DFT results

PBEsol predicts that hcp Cu in P63/mmc has a density of states within about 0.2 eV of the Fermi level of 0.324 states/eV per atom and a mean Fermi velocity of 9.692 10⁵ m/s.
PBE predicts that In2YAlN4 in P3m1, no. 156 has a lowest optical phonon at the zone centre (negative if imaginary) of 58.83 cm⁻¹.
r2SCAN gives 1T-SnSe2 in P-3m1, no. 164 a calculated smallest direct gap of 1.214 eV. In the lab, it shows a smallest direct gap of 1.97 eV (CdI2 type, single crystal, 77 K, allowed direct transitions, optical absorption edge).
rSCAN gives rock salt ZrN in Fm-3m, no. 225 a volume of 12.0 Å³ per atom. Measurements on it find a volume of 11.99 Å³/atom (diffraction).
LDA predicts that HfZr4O10 in I4/m, no. 87 ((001) in-plane biaxial strain of +1.5%) (remark: doubtful: the result may have an error that comes from the set-up or the analysis) has a mean electron mass of 0.76 electron masses.
PBEsol gives Ga2S2Te in I41md, no. 109 (remark: doubtful) a hole mass (harmonic mean over directions) of 0.486 m_e.
LDA gives Rb2CdSeSO6 in R-3m, no. 166 (ordered, space group R-3m, 100% unlike pairs) (remark: doubtful: it includes the strain energy of another functional's geometry) an energy of formation of -1.57 eV per atom.
WC predicts that L12 HfRh3 has a calculated band gap of 0.00 eV. Measurements on it find a band gap of 0 eV (Cu3Au type, a metal, no gap).
PBE gives Sr2Pd4As2SbP in P4mm (+0.8% biaxial strain in the (100) plane) a volume of 20.9 Å³ per atom.
LDA predicts that CdZnTe2 in P3m1, no. 156 has a lowest optical phonon at the zone centre (negative if imaginary) of 28.61 cm⁻¹.
PBEsol gives LiBSeTe in Pmm2, no. 25 a volume of 20.1 Å³ per atom.
PBEsol predicts that Cd3PbSe4 in Amm2, no. 38 (lattice fixed to that of Cd3PbS4) (remark: doubtful: a control may not isolate what it is meant to, or may not be quite as described) has a mean distance to the nearest neighbour of 2.615 Å and a mean distance from the Se site to its 4 nearest neighbours of 2.662 Å.
PBEsol predicts that Ni6GaAl in P4/mmm (+2% biaxial strain in the (001) plane, other dimensions held) has a mean distance to the nearest neighbour of 2.516 Å, a shortest distance from Al to its first shell of neighbours of 2.515 Å and a longest distance from Al to its first shell of neighbours of 2.541 Å.
SevenNet-l3i5 (machine-learned potential) gives SnSiO4 in C2221 (+1.6% uniaxial strain along [100]) an energy relative to the unstrained cell of 0.228 meV/atom and a uniaxial stress, positive in tension of 0.263 GPa.
MACE-MPA-0 (machine-learned potential) gives AuAg3In2 in P-6m2, no. 187 an energy of formation of -0.07 eV per atom.
PBEsol gives VCr5Co4 in P4/mmm, no. 123 a net moment of 1.08 μB per atom.
r2SCAN predicts that CuBSe2 in P3m1, no. 156 has a density of states within about 0.2 eV of the Fermi level of 0.211 states/eV per atom and a mean Fermi velocity of 3.368 10⁵ m/s.
PBEsol predicts that TiMnSi2 in Pmn21 has a volume of 12.9 Å³ per atom.
PBEsol predicts that NiCu4Al2 in R3m, no. 160 ((0001) in-plane biaxial strain of +2.25%) has a density of states within about 0.2 eV of the Fermi level of 0.388 states/eV per atom.
PBE gives VNbO4 in Pmmm, no. 47 (ferromagnetic) an energy of formation of -2.47 eV per atom.
PBEsol gives In6P5Sb in Cm a volume of 26.8 Å³ per atom.
r2SCAN gives a 2D form of PtTe2 a lowest optical phonon at the zone centre (negative if imaginary) of 130.3 cm⁻¹.
PBEsol gives InScO3 in C2/m (at 5 GPa) (remark: without LO-TO splitting) a top optical phonon of 678 cm⁻¹.
LDA predicts that K2AgI3 in P-3m1, no. 164 (remark: without LO-TO splitting) has a top optical phonon of 160 cm⁻¹.